Computed values

Within DFT-r2SCAN, the (010) surface of SrNb2Se4 (Pbcm) is found to have an ionization potential (IP) of 1.5 eV.
cubic Bi₄Lu₄Ba₇RbO₂₄ (P4̄3m) was studied in DFT-r2SCAN, where its bulk modulus equals 123 GPa.
Cr₂Sr₃Ge₃O₁₂ garnet was studied in r2SCAN+rVV10, where its theoretical VBM–CBM gap equals 2.9 eV.
Measurements on TiPbO3 (P4mm) find a volume of 12.63 Å³/atom (diffraction). rhombohedral TiPbO₃ (R3̄) was studied in r2SCAN+U+rVV10, where its atomic volume equals 15 Å³ per atom.
Within r2SCAN+rVV10, triclinic Nb₃Se₈Cl₄ (P1̄) is found to have a magnetic moment per atom of 0.0 μ_B/atom.
A (111)-oriented surface of cubic MgCaGe₃ (Pm3̄n) was studied in DFT-r2SCAN, where its γ_surf equals 0.5 J/m^2.
Within DFT-r2SCAN, a (213)-oriented surface of tetragonal ReNb₂ (I4/mmm) is found to have a γ_surf of 3.1 J/m^2.
zinc-blende BeS (F-43m) was studied in HSE06+D3, where its magnetic moment per atom equals 0.0 μ_B/atom.
Within r2SCAN+rVV10, triclinic In₂Y₃RbSe₆ (P1̄) is found to have a decomposition energy (negative if stable) of 20 meV per atom.
Within DFT-r2SCAN, CeAl4 (Imma) is found to have an atomic volume of 20 Å³ per atom.
orthorhombic UTl₂Cl₅ (Pnma) was studied in r2SCAN+rVV10 (remark: the magnetic order is undecided), where its site magnetic moment (max.) equals 2.69 μ_B, its Js equals 0.16 T and its magnetic energy difference ΔE = E_other − EFM (lowest-energy other order) equals 0.0 meV per magnetic atom.
Within DFT-HSE06, monoclinic Al₄Ga₂AuCu₅O₁₂ (P2/m) is found to have a theoretical VBM–CBM gap of 2.9 eV.
Within DFT-r2SCAN, orthorhombic AlPtSc (Pnma) is found to have a transport spin polarization (negative if minority spins dominate) of 0.00 %, a minimum plasma energy ħω_p over all directions of 2.83 eV, a highest Drude plasma frequency along any direction of 4.23 eV, a resistivity scaling figure of merit ρ0 × λ of 17.9 10⁻¹⁶ Ω m², a ρλ along the best axis of 14.8 10⁻¹⁶ Ω m² and a worst-axis ρλ product of 29.9 10⁻¹⁶ Ω m².
Within r2SCAN+rVV10, monoclinic Ga₃AsSe₃ (Cm) is found to have a bulk modulus of 47 GPa.
Within DFT-r2SCAN, monoclinic Nd₂Te₃O₁₂ (C2/c) is found to have an O vacancy formation energy E_vac at the surface of -0.33 eV.
trigonal TcSnBi₁₄As₈S₁₂ (P3m1) was studied in DFT-r2SCAN, where its bulk modulus equals 28 GPa.
trigonal Hg₆Zr₁₃N₈ (P3̄m1) was studied in DFT-PBEsol, where its magnetic moment per atom equals 0.0 μ_B/atom.
Within DFT-r2SCAN, a (101)-oriented surface of orthorhombic Sn₃Mn₄ (Pnma) is found to have a vacuum work function of 4.3 eV.
Within r2SCAN, with faces that a learned potential relaxed and DFT didn't, orthorhombic AlYO₃ (Pnma) is found to have an energy of formation of a 5 nm nanocrystal based on surface slabs optimised with an ML potential instead of DFT of -3.487 eV atom⁻¹.
Within r2SCAN+U, orthorhombic CoOF (Pmn2₁) is found to have an atomic volume of 10 Å³ per atom.
orthorhombic AlCaBO₄ (Pnma) was studied in DFT-r2SCAN, where its bulk modulus equals 150 GPa.
monoclinic Zn₄Mg₄P₁₂ON₂₄ (Cm) was studied in DFT-HSE06, where its theoretical VBM–CBM gap equals 3.7 eV.
Within DFT-r2SCAN, Ca2ZnTiO5 (Ima2) is found to have a magnetic moment per atom of 0.0 μ_B/atom.
CuAl2PN4 (Pmc21) was studied in DFT-r2SCAN, where its modulus of elasticity in shear equals 119 GPa and its Young modulus equals 302 GPa.